Simulation summary

Calculations on A15 Nb3Si (No. 223) ((001) biaxial strain, ε = -2.25%) with hybrid DFT (HSE06) yield an electronic density of states near the Fermi level (within about 0.2 eV) of 0.676 states/eV per atom.

Calculations on Pb4CdS2Se3 (No. 160) (under 4 GPa pressure) with GW (G0W0 from r2SCAN) yield a calculated band gap of 0.65 eV.

With DFT (r2SCAN), we obtain for Al2Ti2O7 (C2/c) (at 6 GPa) a length of lattice vector a of 6.524 angstrom, a b lattice parameter of 7.888 angstrom, a c-axis lattice parameter of 10.07 angstrom, a ρ_calc of 3.526 g/cm^3, a mean nearest-neighbor separation of 1.774 angstrom and a minimum distance from O to its nearest neighbors of 1.741 angstrom.

Calculations on LiTiNO (No. 59) with hybrid DFT (HSE06) yield a calculated minimum direct energy gap of 2.247 eV.

Calculations on C4F6 (No. 166) (under 3 GPa pressure) with HSE06+D3 yield a volumetric change of -17.07 %.

With DFT (PBEsol), we obtain for Ag3TlZrS4 (No. 215) ((001) biaxial strain, ε = +0.5%) a hole effective mass mh* harmonically averaged over directions of 0.751 m₀, an E(ε) − E(0) of 0.265 meV per atom and an average in-plane normal stress (+ tensile, − compressive) of 0.359 GPa.

With DFT (r2SCAN), we obtain for CaTiIrAl (No. 93) a formation energy from the elements of -0.39 eV per atom.

With DFT (r2SCAN), we obtain for Ti6C5O (No. 12) a volume of 10.1 A^3/atom.

With CHGNet 0.3.0 (machine-learned potential), we obtain for A15 V3Au (+1% strain applied along the [110] axis) a volume of 14.5 A^3/atom. As measured, unstrained V3Au (Pm-3m) has a volume of 15.57 Å³/atom (diffraction).

With DFT (PBEsol), we obtain for V2PdAgS4 (P312) a volume of 15.7 A^3/atom.

Calculations on HfTaZr (Imma) with DFT (PBEsol) yield a ρ_calc of 12.05 g/cm^3, a mean nearest-neighbor separation of 2.894 angstrom, a length of lattice vector a of 5.329 angstrom, a b lattice parameter of 5.732 angstrom, a c-axis lattice parameter of 8.132 angstrom and a min. NN distance for Ta of 2.665 angstrom.

Calculations on CrIn12 (Im-3) with DFT (PBEsol) (remark: not the ground state) yield a total magnetic moment per atom of 0.27 Bohr magnetons per atom.

Calculations on LiNbIrTl (No. 216) (lattice fixed to that of LiNbIrAl) with hybrid DFT (HSE06) yield an effective mass of electrons of 0.38 m₀.

With DFT (PBEsol), we obtain for Ca2LaPt2PdGe3 (No. 38) a calculated band gap of 0.00 eV.

With rev-vdW-DF2, we obtain for YHfNi2 (P4/mmm) a volume of 17.3 A^3/atom.

Calculations on Co3B (I-42m) with MACE-MPA-0 (machine-learned potential) yield a B0 of 245 GPa.